| compound | symmetry | system | expt. | theory | remark | result |
|---|---|---|---|---|---|---|
| InAl4P5 | I-4 | - | - | DD-r²SCANH | - | calculated VBM–CBM gap 2.64 eV |
| Rb2TiF6 | Fm-3m | - | - | HSE06 | - | strong-absorption onset (α = 10 μm⁻¹) 7.560 eV; reflectance R at λ = 589 nm 3.391 %; n(589 nm) 1.451; extinction coefficient κ (λ = 589 nm) 0.000; n(193 nm) 1.621 |
| Hf2Rh | I4/mcm | - | Hf2Rh (Fd-3m): formation enthalpy = -201 kJ/mol, or -0.693 eV per atom (give or take 0.016) | PBEsol | - | formation energy -0.56 eV atom⁻¹ |
| Ir5Pt | P4/mmm | - | - | PBEsol | - | lowest optical phonon frequency at Γ (imaginary shown as negative) 74.77 cm^-1; ab-plane electron-phonon resistivity at 300 K 6.502 uOhm cm; phonon-induced electrical resistivity in the c direction at 300 K 8.185 uOhm cm; EPC constant λ 0.429; electronic mean free path ℓ at 300 K 6.935 nm |
| InGaNAs | R3m | -2% biaxial strain in the (0001) plane | - | LDA | doubtful | strain energy per atom 7.494 meV/atom |
| Ba3SrNb2O9 | P-3m1 | -4.5% biaxial strain in the (10-10) plane | unstrained Ba3SrNb2O9 (P63/mmc): volume = 16.33 Å³/atom (diffraction) | SevenNet-0 (machine-learned potential) | - | volume per atom 15.6 Å³ per atom |
| KAgAsCl6 | C2 | - | - | PBEsol | - | formation energy -0.89 eV atom⁻¹ |
| MnTiF6 | Fm-3m | - | - | PBEsol | without LO-TO splitting | highest Γ-point phonon frequency 616 cm^-1 |
| Ac2YTl3Te6 | C2/m | +2% biaxial strain in the (010) plane, other dimensions held | - | PBEsol | - | lowest optical phonon frequency at Γ (imaginary shown as negative) 24.26 cm^-1 |
| CrGa | Cmcm | - | - | LDA | doubtful: it includes the strain energy of another functional's geometry | formation energy 0.17 eV atom⁻¹ |
| Mg3Y2O6 | R3m | - | - | GAM | - | calculated VBM–CBM gap 2.32 eV |
| Ba3In2O6 | I4/mmm | +2% uniaxial strain along [110] | - | PBEsol | - | lowest optical phonon frequency at Γ (imaginary shown as negative) 47.41 cm^-1; average ε∞ 4.860; zero-frequency electronic refractive index (directional average) 2.204 |